[AM05] Ba2O6SnTi (No. 225): ΔEf = -2.8 eV per atom
[mBJ] ordered Mg0.25Cd0.75S (No. 160), +2.4% [0001] uniaxial strain: calculated band gap = 2.8 eV
[PBE] Sb4Se3Te3, sheet, +0.75% uniaxial strain along a shortest lattice vector: strain energy = 0.315 meV/atom, uniaxial stress (tension positive) = 0.457 N/m
[GFN1-xTB (tight binding)] As2Ga4PSb (No. 25): average volume per atom = 25 Å³/atom
[r²SCAN] Cd3HgSTe3 (No. 44): calculated band gap = 0.7 eV
[rev-vdW-DF2] W2Se3Te (P3m1), -2% uniaxial strain along [11-20]: unit cell dimension a = 3.351 Å, unit-cell edge length c = 13.40 Å, ρ = 9.444 g/cm^3, average nearest-neighbour interatomic distance = 2.572 Å, shortest W–X distance (X in the first shell) = 2.539 Å, longest center-to-vertex distance in the W coordination polyhedron = 2.726 Å
[PBEsol] AsSiW (No. 129): lowest Γ-point phonon frequency excluding acoustic modes (imaginary reported as negative) = 115.1 1/cm
[PBE] MoTi3 (No. 225): bulk modulus B0 = 135 GPa
[PBEsol] vacancy-ordered double perovskite Rb2PtBr6 (Fm-3m), on the lattice of K2PtBr6: electron effective mass = 0.39 m_0
[HSE06] AgAlB4C4 (No. 10): calculated band gap = 0.7 eV
[LDA] MoSeTe (No. 164), -3.6% isotropic strain within the (0001) plane: strain energy = 38.51 meV/atom, mean in-plane stress σ∥ (positive = tensile) = -8.259 GPa
[PBE] Al2PSbZr4 (No. 6), +1.5% isotropic strain within the (001) plane: average volume per atom = 20 Å³/atom
[PET-OMat-S (machine-learned potential)] Al2InN5Sc2 (No. 15): Hill-averaged shear modulus GH = 129.3 GPa, E_Hill = 320.1 GPa, highest zone-center phonon frequency of the computed cell = 668.9 1/cm, total energy with respect to the Imm2 configuration with 37% unlike-atom pairs = 5.521 meV/atom, polycrystalline Poisson's ratio ν (Hill average) = 0.237, speed of sound (longitudinal, polycrystalline) = 8.571 km s⁻¹
[PBE] FeB (Cmcm): electronic density of states near the Fermi level (within about 0.2 eV) = 0.738 states/eV per atom, average Fermi velocity = 2.970 10⁵ m/s, spin polarization near the Fermi level = -42.45 %, largest on-site spin moment = 1.484 Bohr magnetons, unscreened plasma energy averaged over polarisation directions = 5.205 eV, mean ρ0 × λ over crystal directions = 6.576 10⁻¹⁶ Ω m² [measured: FeB (Pnma): ordered moment 1.1 μB (for Fe, 4 K, magnetisation)]
[PET-MAD-S 1.6 (machine-learned potential)] LaLi2 (No. 191) (remark: without LO-TO splitting): highest-frequency Γ mode without LO–TO splitting = 302 1/cm
[PBE0] BaSrTi2O6 (BST50) (No. 123): calculated smallest direct gap = 4.225 eV [measured: BaSrTi2O6 (alloy, Pm-3m): smallest direct gap 3.96 eV (film, optical transmittance)]
[PBE+U] NaCr2F7 (C2/c): ΔEf = -3.1 eV per atom
[LDA] rock salt cesium hydride (No. 225): directionally averaged hole effective mass (harmonic mean) = 0.528 m_0
[PBEsol] HfN4Ti2Zr (No. 47), +0.8% isotropic strain within the (010) plane: unit cell dimension a = 3.133 Å, lattice parameter b = 4.365 Å, unit-cell edge length c = 6.270 Å, ρ = 8.161 g/cm^3, average nearest-neighbour interatomic distance = 2.183 Å, shortest Zr–X distance (X in the first shell) = 2.182 Å
[r²SCAN] Sn4S2TeSe (Pm): directionally averaged hole effective mass (harmonic mean) = 0.480 m_0
[PBEsol] MoSi2Ta (No. 166): average volume per atom = 16 Å³/atom
[PBEsol] rock-salt InN (Fm-3m): average volume per atom = 12 Å³/atom [measured: InN (P63mc): volume 15.39 Å³/atom (diffraction)]
[r²SCAN] Si8Ti3V (No. 38), -2.4% isotropic strain within the (001) plane: calculated band gap = 0.0 eV
[PBEsol] HgMo4Pb (No. 12), under an applied pressure of 12 GPa: average volume per atom = 16 Å³/atom
[PET-OMat-S (machine-learned potential)] CuPt-ordered Ga0.5Al0.5As: average volume per atom = 24 Å³/atom
[HSE06@PBE] BaNCSCl (P21/m), -1.5% uniaxial strain along [010]: calculated band gap = 5.3 eV
[PBE] CHfNSi (No. 123): bulk modulus B0 = 195 GPa
[LDA] As2GaIn2P (No. 8) (remark: without LO-TO splitting): highest-frequency Γ mode without LO–TO splitting = 350 1/cm
[PET-MAD-S 1.6+D3(BJ) (machine-learned potential)] GaBNAs (P-6m2), at 1 GPa: average volume per atom = 17 Å³/atom
[HSE06] BeSe (P63/mmc): calculated smallest direct gap = 3.336 eV [measured: BeSe (zincblende, F-43m): smallest direct gap 5.5 eV (direct gap at zone centre)]
[PBE+D3(BJ)] MgI2 (magnesium iodide) (No. 186): lowest Γ-point phonon frequency excluding acoustic modes (imaginary reported as negative) = 18.35 1/cm, average high-frequency dielectric constant = 4.347, zero-frequency electronic refractive index (directional average) = 2.085, Δn (ne − no) = -0.118
[PBEsol] Fe2W (P63/mmc), +1.2% shear strain between [0001] and [1-100] (remark: doubtful): electronic density of states near the Fermi level (within about 0.4 eV) = 1.168 states/eV per atom, spin polarization near the Fermi level = 6.57 %, largest on-site spin moment = 1.025 Bohr magnetons, strain energy = 0.698 meV/atom, shear component of the stress tensor = 1.572 GPa